First-principles data

formula	symmetry	case	measured	theory	remark	result
ZnMg₃Ba₄	No. 123	-	-	DFT-PBEsol	-	C33 27.96 GPa; C44 19.34 GPa; Poisson's ratio (Hill) 0.230; polycrystalline P-wave velocity 3.058 km s⁻¹; speed of sound (shear waves, polycrystal) 1.811 km s⁻¹; Debye temperature Θ_D from the average sound velocity 179.1 K
CuNiO₆	No. 148	-	-	DFT-PBEsol	-	DOS within ~0.2 eV of E_F 0.786 states/eV per atom
IrSr₂Ge	No. 160	-	-	DFT-r2SCAN	doubtful	average electron speed at the Fermi level 3.568 10⁵ m/s
NbAlPb₂O₆	No. 225	-	-	DFT-PBEsol	-	K_0 186 GPa
TaZrSe₂Te₂	No. 164	-	-	HSE06+D3(BJ)	-	calculated E_gap 0.00 eV
palmierite-type V₂Sr₃O₈	-	biaxially strained by +1% in the (101̄0) plane	unstrained V2Sr3O8 (rhombohedral, R-3m): optical gap = 3.85 eV (fundamental absorption boundary, optical absorption)	LAK	-	calculated E_gap 4.31 eV
SnGe6Se3Te4	R3m	-	-	TM	-	calculated smallest valence-to-conduction band gap at the same k-point 0.405 eV
NaBa2O6Br	Fm-3m	-	-	MACE-MPA-0 (machine-learned potential)	without LO-TO splitting	top zone-centre optical mode 595 cm⁻¹
Ni₅Pd₄PtFe₂	No. 6	under biaxial strain of +2.25% in the (001) plane, other dimensions fixed	-	DFT-PBEsol	-	calculated E_gap 0.00 eV
Bi₂Te₃	No. 164	under biaxial strain of +2% in the (0001) plane, other dimensions fixed	-	PET-OMAD-S+D3(BJ) (machine-learned potential)	-	total energy per atom referenced to zero strain 5.869 meV/atom; average in-plane normal stress (+ tensile, − compressive) 1.337 GPa
SnNi₉Fe₂	No. 123	-	-	MACE-MPA-0 (machine-learned potential)	without LO-TO splitting	top zone-centre optical mode 260 cm⁻¹
P₄S₉	No. 14	uniaxial [100] strain of +2%	unstrained P4S9 (P21/c): volume = 25.03 Å³/atom (diffraction)	r²SCAN+D4	-	average volume per atom 25.4 Å³ per atom
In₃CuLu₄	No. 123	-	-	optPBE-vdW	-	DOS within ~0.2 eV of E_F 0.695 states/eV per atom
YSi2	I41/amd	on the lattice of USi2	-	DFT-r2SCAN	-	DOS within ~0.2 eV of E_F 0.395 states/eV per atom
Co₈Fe₂Nb	No. 12	-	-	DFT-PBEsol	-	average volume per atom 11.0 Å³ per atom
2H-BaNiO3	P63/mmc	-	-	SCAN	-	harmonic average of the effective mass of holes over crystal directions 2.022 m0
C₂₈F₁₄S₂	No. 2	-	-	rVV10	doubtful	m_e* 5.09 m0
SnS	No. 129	optimized starting from the Cmca phase	-	DFT-PBEsol	doubtful: it includes the strain energy of another functional's geometry	energy relative to the P4/nmm phase -0.84 meV/atom
CuAu-ordered CuInS2	P-4m2	+1% uniaxial strain along [110]	unstrained CuInS2 (I-42d): band gap = 1.5 eV (optical absorption and thermoreflectance)	rMS-RPBEl	doubtful: the gap is so narrow that the bands may be crossed or inverted	calculated E_gap 0.13 eV
PbZnO₃	No. 155	-	-	DFT-r2SCAN	-	formation enthalpy -1.19 eV per atom
Cu₂LuO₄	No. 88	-	-	DFT-r2SCAN	-	DOS within ~0.4 eV of E_F 0.245 states/eV per atom; spin polarization ratio near the Fermi energy 88.49 %; maximum site-projected spin moment 0.321 Bohr magnetons
AsGaO2S	P4mm	-	-	MS1	-	formation enthalpy -0.98 eV per atom
Nb3VCo2Si4	C2	-	-	DFT-PBEsol	-	DOS within ~0.2 eV of E_F 0.681 states/eV per atom; G_Hill 129.9 GPa; modulus of elasticity (Hill average) 325.1 GPa; Poisson's ratio (Hill) 0.251; polycrystalline P-wave velocity 7.537 km s⁻¹; speed of sound (shear waves, polycrystal) 4.346 km s⁻¹
PbGe2Si5	Pmm2	-1.2% uniaxial strain along [001]	-	DFT-r2SCAN	-	calculated E_gap 0.18 eV
Cu2AgAsSeS3	Cm	-	-	MACE-MPA-0 (machine-learned potential)	-	lowest ω_opt(Γ) (< 0 if imaginary) 42.33 cm⁻¹
Hf₃Sr₄O₁₀	No. 139	biaxially strained by +0.5% in the (110) plane	-	DFT-PBEsol	-	calculated E_gap 3.63 eV
In₃VTi₄	No. 139	-	-	DFT (LDA)	-	DOS within ~0.2 eV of E_F 0.638 states/eV per atom
Sn₂Mn	No. 140	-	-	DFT-PBEsol	-	calculated E_gap 0.00 eV
orthorhombic-I HfO₂	-	under +1.5% shear between [001] and [010]	unstrained HfO2 (phase not stated): band gap = 5.65 eV (300 K)	M11	-	calculated E_gap 11.85 eV
AlCs₃F₆	No. 139	-	-	TASK	doubtful	m_e* 1.40 m0
CrAu2	I4/mmm	-	-	DFT-PBEsol	-	average volume per atom 16.2 Å³ per atom
InCd₂Sc₃	No. 123	biaxially strained by +2.4% in the (100) plane	-	BEEF-vdW	-	DOS within ~0.2 eV of E_F 1.067 states/eV per atom; total energy per atom referenced to zero strain 3.598 meV/atom; average in-plane normal stress (+ tensile, − compressive) 1.254 GPa